{"compound": "ZnMgO2", "space_group": "No. 166", "system": "Cl substituting for O, biaxial ε∥ = +2.4% in (0001) ({111} in cubic indices), 1/14 substitution", "method": "r²SCAN", "remark": "doubtful: it includes the strain energy of another functional's geometry", "energy of substitution [eV]": 5.24}
{"compound": "Ti2C", "space_group": "No. 141", "system": "N substituting for C, 1 out of 8", "method": "GGA-PBE", "electronic DOS in a window of about ±0.4 eV centered on the Fermi energy [states/eV per atom]": 0.530}
{"compound": "KO3Cl phase II", "space_group": "R3m", "system": "(11-20) surface, 14.3 Å film", "method": "r²SCAN+D3(BJ)", "EA [eV]": 1.05}
{"compound": "zabuyelite (Li2CO3)", "system": "(001)-oriented surface, slab thickness = 5.8 Å", "method": "RPBE", "IP [eV]": 5.80}
{"compound": "SnZrSr2O6", "space_group": "No. 87", "system": "Pb substituting for Sr, 1 out of 6", "method": "GGA-PBEsol", "energy of substitution [eV]": 4.22}
{"compound": "Al3Ta", "space_group": "No. 221", "system": "Au substituting for Al, 1 out of 24", "method": "LDA", "remark": "doubtful: it includes the strain energy of another functional's geometry", "energy of substitution [eV]": -1.00}
{"compound": "CdSb", "space_group": "Pbca", "system": "(010) surface, 8.3 Å film", "method": "r²SCAN", "IP [eV]": 4.67}
{"compound": "ZrSi2N4", "space_group": "No. 74", "method": "PET-OMAD-S (machine-learned potential)", "cell volume per atom [A^3/atom]": 10.1}
{"compound": "PbSbS2Br", "space_group": "No. 12", "method": "PBE0@PBE", "calculated Eg (direct) [eV]": 2.635}
{"compound": "half-Heusler MnNiSb", "space_group": "No. 216", "system": "(110)-oriented surface, slab thickness = 4.1 Å", "method": "GGA-PBEsol", "electronic DOS in a window of about ±0.2 eV centered on the Fermi energy [states/eV per atom]": 0.648, "spin polarisation of the electronic states near the Fermi level [%]": 63.75, "maximum local spin moment [μB]": 3.733}
{"compound": "SnWO4", "space_group": "No. 65", "system": "(100)-oriented surface, slab thickness = 6.8 Å", "method": "GGA-PBEsol", "electronic DOS in a window of about ±0.2 eV centered on the Fermi energy [states/eV per atom]": 0.234}
{"compound": "Heusler AlMn2V", "method": "GGA-PBE", "remark": "doubtful", "cell length a [Å]": 5.811, "mass per unit volume [g/cm3]": 6.356, "mean NN distance [Å]": 2.516, "separation of the closest pair of atoms [Å]": 2.516, "measured": "a = 5.909 Å (L2_1 Heusler, polycrystal, 298 K, as-cast, partial atomic disorder, X-ray diffraction)"}
{"compound": "PdNiSi", "space_group": "P3m1", "system": "(11-20) surface, 5.9 Å film", "method": "SevenNet-0 (machine-learned potential)", "γ_surf [J/m^2]": 1.35}
{"compound": "MoWTe4", "space_group": "No. 51", "system": "isolated sheet, 2-layer slab", "method": "rVV10", "IP [eV]": 4.89}
{"compound": "LiFeP", "space_group": "P4/nmm", "system": "(100) surface, 3.7 Å film", "method": "GGA-PBEsol", "remark": "doubtful: it includes the strain energy of another functional's geometry", "γ_surf [J/m^2]": 1.77}
{"compound": "C15 CaIr2", "space_group": "Fd-3m", "system": "Pt substituting for Ir, 1 in 16", "method": "revPBE", "electronic DOS in a window of about ±0.4 eV centered on the Fermi energy [states/eV per atom]": 0.837}
{"compound": "NbP", "space_group": "I41md", "system": "(110) surface, 3.5 Å film", "method": "GGA-PBEsol", "γ_surf [J/m^2]": 2.41}
{"compound": "PtZrSe3Te", "space_group": "No. 156", "system": "neutral interstitial Zr, 24-atom supercell", "method": "PBE+D3(BJ)", "electronic DOS in a window of about ±0.4 eV centered on the Fermi energy [states/eV per atom]": 0.444}
{"compound": "rhombohedral InSe", "system": "isolated sheet, 1-layer-thick film", "method": "optB88-vdW", "EA [eV]": 4.65, "measured": "InSe (layered, R3m): electron affinity 4.45 eV (few layers)"}
{"compound": "GeSi3", "space_group": "No. 156", "system": "neutral Si monovacancy (site 8 of 9), 36-atom supercell", "method": "r²SCAN", "remark": "doubtful", "net magnetic moment of the simulation cell (spin only) [μB]": 0.125, "maximum local spin moment [μB]": 0.016}
{"compound": "monoclinic HfO2", "space_group": "P21/c", "system": "neutral O vacancy (4-fold site), 24-atom cell", "method": "GGA-PBE", "average outward relaxation of the first-neighbor shell around the defect [Å]": -0.004, "maximum change in position of a host atom [Å]": 0.054}
{"compound": "Al3Lu", "space_group": "No. 194", "system": "(0001)-oriented surface, slab thickness = 9.2 Å", "method": "GGA-PBEsol", "E_vac − EF [eV]": 4.07}
{"compound": "SnCSi6", "space_group": "No. 111", "system": "Sb substituting for Si (next to 1 C), 1 out of 24", "method": "LDA", "electronic DOS in a window of about ±0.4 eV centered on the Fermi energy [states/eV per atom]": 0.226}
{"compound": "SnGeSi4", "space_group": "No. 44", "method": "PET-MAD-S 1.6 (machine-learned potential)", "Debye temperature ΘD from the average sound velocity [K]": 406.9}